How well do first-principles methods describe C6H5ClIN (P212121)?

### Volume
| source | value | notes |
|---|---|---|
| r2SCAN+rVV10 | 12.93 Å³/atom | calculated |
| expt. | 13.17 Å³/atom | 90 K, diffraction |
| expt. | 13.37 Å³/atom | 125 K, diffraction |